{"formula": "TaYO₄", "sg": "C2/m", "case": "-1% [100] uniaxial strain", "xc": "DFT-PBE", "E(ε) − E(0) [meV/atom]": 0.863, "applied uniaxial stress (σ > 0 for tension) [GPa]": -1.655}
{"formula": "CuBr", "sg": "P4/nmm", "case": "in the unit cell of CuI", "xc": "DFT (LDA)", "lowest ω_opt(Γ) (< 0 if imaginary) [1/cm]": -42.08}
{"formula": "CdS", "sg": "P63mc", "case": "+0.5% biaxial strain in the (10-10) plane", "xc": "DFT-PBE", "c lattice constant [angstrom]": 13.76, "crystallographic density Dx [g/cc]": 4.574, "nearest-neighbor distance averaged over all atoms [angstrom]": 2.570, "shortest Cd–neighbor distance in the first coordination shell [angstrom]": 2.570, "d_max from Cd to its first coordination shell [angstrom]": 2.577, "strain perpendicular to the (101̄0) plane [%]": -0.514, "experiment": "unstrained CdS (wurtzite, zincblende): density = 4.82 g/cm³ (300 K)"}
{"formula": "ZnSiP₂", "sg": "Fdd2", "xc": "DFT-PBE", "volume [Å³/atom]": 19.4}
{"formula": "ordered In₀.₄Ga₀.₆As", "sg": "R3m", "xc": "DFT (LDA)", "volume [Å³/atom]": 24.4}
{"formula": "ordered GaTe₀.₂₅Se₀.₂₅S₀.₅", "sg": "Fmm2", "case": "[001] axis strained by -1.5%, remaining dimensions unchanged", "xc": "DFT-PBEsol", "E(ε) − E(0) [meV/atom]": 0.710, "applied uniaxial stress (σ > 0 for tension) [GPa]": -0.534}
{"formula": "rosiaite-type PbSb₂O₆", "case": "+2.4% isotropic strain within the (101̄0) plane", "xc": "r2SCAN+rVV10+SOC", "volume [Å³/atom]": 14.9, "experiment": "unstrained PbSb2O6 (P-31m): volume = 14.54 Å³/atom (diffraction)"}
{"formula": "GeSi₃C", "sg": "Cm", "case": "+1% isotropic strain within the (001) plane", "xc": "DFT-PBEsol", "average DOS within approximately ±0.2 eV of the Fermi level [states/eV per atom]": 0.047, "E(ε) − E(0) [meV/atom]": 2.286, "average in-plane stress (tensile positive) [GPa]": 2.193}
{"formula": "NiCuAl4", "sg": "P4/mmm", "xc": "DFT-PBEsol", "crystallographic density Dx [g/cc]": 4.149, "nearest-neighbor distance averaged over all atoms [angstrom]": 2.452, "unit-cell edge length a [angstrom]": 4.090, "c lattice constant [angstrom]": 5.507, "mean Ni-site bond distance (CN = 10) [angstrom]": 2.507}
{"formula": "SrInH₃", "sg": "Pm3̄m", "case": "in the unit cell of LiSrH₃", "xc": "PET-OMat-S (machine-learned potential)", "remark": "without LO-TO splitting", "highest-frequency Γ mode without LO–TO splitting [1/cm]": 1313}
{"formula": "HfReS2Se2", "sg": "P3m1", "xc": "PBE+D3(BJ)", "volume [Å³/atom]": 20.6}
{"formula": "YCl3", "sg": "P63/m", "case": "-0.8% uniaxial strain along [0001]", "xc": "HSE06@PBE", "calculated minimum direct energy gap [eV]": 5.400}
{"formula": "TiSi", "sg": "Cmmm", "case": "at 5 GPa", "xc": "DFT-PBE", "volume [Å³/atom]": 14.1}
{"formula": "ordered Sc₀.₈In₀.₂N", "sg": "R3̄m", "xc": "DFT-PBEsol", "unit-cell edge length a [angstrom]": 3.198, "c lattice constant [angstrom]": 38.85, "crystallographic density Dx [g/cc]": 5.280, "nearest-neighbor distance averaged over all atoms [angstrom]": 2.244, "shortest In–neighbor distance in the first coordination shell [angstrom]": 2.302, "d_max from In to its first coordination shell [angstrom]": 2.302}
{"formula": "Hf2TiMoSi4", "sg": "Pmmm", "case": "at 4 GPa", "xc": "DFT-r2SCAN", "unit-cell edge length a [angstrom]": 3.652, "lattice constant b [angstrom]": 4.500, "c lattice constant [angstrom]": 7.484, "crystallographic density Dx [g/cc]": 8.279, "nearest-neighbor distance averaged over all atoms [angstrom]": 2.582, "shortest Mo–neighbor distance in the first coordination shell [angstrom]": 2.560}
{"formula": "IrVSi", "sg": "F4̄3m", "xc": "PET-OMat-S (machine-learned potential)", "volume [Å³/atom]": 15.8}